Task: estimate the PBEsol result for MoRuP (P-62m) (remark: doubtful: the average over energy may be far from the value at the Fermi level itself, and can even change the other way).
Answer: density of states within about 0.2 eV of the Fermi energy 0.926 states/eV per atom

Q: What does HSE06 give for GaTaO<sub>4</sub> (gallium tantalate) (C2/m, #12)?
A: The computed direct gap E<sub>g</sub>,dir is 6.088 eV.

Task: estimate the MS2 result for Al<sub>4</sub>InSbAs<sub>4</sub> (R3m, #160).
Answer: computed direct gap E<sub>g</sub>,dir 1.141 eV

Q: What does PBEsol give for PbSn<sub>2</sub>Ge<sub>3</sub>Te<sub>6</sub> (P1, #1)?
A: The transverse elastic wave velocity in the polycrystal is 1.871 km/s and the Debye temperature from elastic constants is 200.9 K.

Q: What does r2SCAN give for AuSrBaAs (F-43m, #216)?
A: The atomic volume is 30 A^3/atom.

Task: estimate the PET-OMat-S (machine-learned potential) result for Cu<sub>3</sub>AsTe<sub>4</sub> (I-42m, #121).
Answer: lowest zone-center optical phonon frequency (negative if imaginary) 51.04 cm-1

Q: What does r2SCAN give for SrAg2PtGe (I4mm)?
A: The ab-plane electron-phonon resistivity at room temperature is 31.01 μΩ·cm, the ρ<sub>c</sub> (phonon-limited, 300 K) is 16.73 μΩ·cm, the λ<sub>e</sub>-ph is 0.514 and the 300 K electron mean free path is 6.286 nm.

Q: What does PBEsol give for GaCuRhCa<sub>2</sub> (Imm2, #44)?
A: The density of states within about 0.2 eV of the Fermi energy is 0.508 states/eV per atom.

Task: estimate the r²SCAN50 result for PbZn3TeS3 (Pm).
Answer: computed E<sub>gap</sub> 4.3 eV

Task: estimate the PET-MAD-S 1.6 (machine-learned potential) result for Y2SbTe (R-3m).
Answer: C<sub>44</sub> 42.08 GPa, Poisson's ratio (Voigt–Reuss–Hill average) 0.272, speed of sound (longitudinal, polycrystalline) 4.065 km/s, transverse elastic wave velocity in the polycrystal 2.277 km/s and Debye temperature from elastic constants 243.8 K

Task: estimate the HSE06+D3 result for CuAu-ordered CuAlSe2 (P-4m2) (-0.8% uniaxial strain along [110]).
Answer: atomic volume 22 A^3/atom
When unstrained CuAlSe2 (I-42d) is measured, the volume is 21.54 Å³/atom (diffraction).

Task: estimate the PBEsol result for BiMgRb (P4/nmm, #129) (-0.75% isotropic strain within the (110) plane).
Answer: energy difference ΔE with respect to the unstrained lattice 0.581 meV per atom and average in-plane stress (σ<sub>xx</sub> + σ<sub>yy</sub>)/2 (tensile > 0) -0.345 GPa

Task: estimate the PBEsol result for CaB2SiS6 (P1).
Answer: Debye temperature from elastic constants 404.8 K

Task: estimate the HISS result for GaAuSTe (I2<sub>1</sub>2<sub>1</sub>2<sub>1</sub>, #24) (lattice parameters set to AgGaSTe values).
Answer: computed direct gap E<sub>g</sub>,dir 1.091 eV

Q: What does HSE06+D3(BJ) give for PtCl₃I (#12) (under biaxial strain of -2.4% in the (001) plane)?
A: The computed direct gap E<sub>g</sub>,dir is 1.452 eV.

Task: estimate the LDA result for SnAg<sub>4</sub>Ni (C2/m, #12).
Answer: density of states within about 0.2 eV of the Fermi energy 0.393 states/eV per atom

Q: What does HISS give for YZnGa5 (P4/mmm)?
A: The B<sub>0</sub> is 68 GPa.

Q: What does PBEsol give for γ-tellurium dioxide ([100] axis strained uniaxially by -2.4%)?
A: The atomic volume is 15 A^3/atom.
In the lab, unstrained TeO2 (P212121) shows a volume of 15.23 Å³/atom (diffraction).

Q: What does GW (G0W0 from r²SCAN) give for Ba<sub>2</sub>GeO<sub>4</sub> (barium orthogermanate) (I4/mmm, #139) (lattice parameters set to Ba<sub>2</sub>SnO<sub>4</sub> values)?
A: The computed E<sub>gap</sub> is 3.9 eV.

Task: estimate the PBEsol result for Mg2BeHgTe4 (P-42m).
Answer: atomic volume 30 A^3/atom

Task: estimate the r2SCAN result for Al<sub>2</sub>Zn<sub>2</sub>Se<sub>5</sub> (P-3m1, #164).
Answer: electron band mass 0.31 m_e

Task: estimate the HSE06 result for pyrochlore lutetium titanate (Fd-3m, #227) (+0.5% isotropic strain within the (001) plane).
Answer: computed direct gap E<sub>g</sub>,dir 4.304 eV

Q: What does GFN1-xTB (tight binding) give for InGa2P3 (I-4m2) (+1.2% biaxial strain in the (001) plane)?
A: The lowest zone-center optical phonon frequency (negative if imaginary) is 68.36 cm-1.

Task: estimate the AM05 result for AlCuNi (Amm2, #38).
Answer: atomic volume 14 A^3/atom

Task: estimate the r2SCAN result for AlZn<sub>2</sub>AgS<sub>4</sub> (I-42m, #121).
Answer: mass density 4.012 g/cc, average nearest-neighbor distance ⟨d<sub>NN</sub>⟩ 2.314 angstrom, unit cell dimension a 5.538 angstrom, c-axis length 10.63 angstrom and ⟨d⟩ from the Zn site to its 4 NNs 2.349 angstrom

Q: What does HSE06 give for InCuY<sub>2</sub> (Fm-3m, #225) (remark: without LO-TO splitting)?
A: The ω<sub>max</sub>(Γ) is 152 cm-1.

Q: What does vdW-DF-cx give for Rb₂KAu₃Bi₂ (No. 166) (P = 1 GPa)?
A: The computed direct gap E<sub>g</sub>,dir is 0.980 eV.

Task: estimate the r2SCAN result for Zn<sub>2</sub>Ni<sub>3</sub>CdMg<sub>2</sub> (Immm, #71) (lattice parameters set to Mg<sub>2</sub>CdPd<sub>3</sub>Zn<sub>2</sub> values).
Answer: density of states within about 0.2 eV of the Fermi energy 0.391 states/eV per atom

Task: estimate the PET-OMAD-S (machine-learned potential) result for TaCaGe (P4/nmm, #129).
Answer: ΔE<sub>f</sub> -0.5 eV/atom

Q: What does r2SCAN give for NiLa<sub>2</sub>As<sub>2</sub> (I4/mmm, #139) (remark: without LO-TO splitting)?
A: The ω<sub>max</sub>(Γ) is 331 cm-1.

Task: estimate the rVV10 result for N<sub>3</sub>Cl (chlorine azide) (Cmc2<sub>1</sub>, #36).
Answer: lowest zone-center optical phonon frequency (negative if imaginary) 67.17 cm-1

Task: estimate the HSE06 result for SnNi (Cmcm, #63).
Answer: computed E<sub>gap</sub> 0.0 eV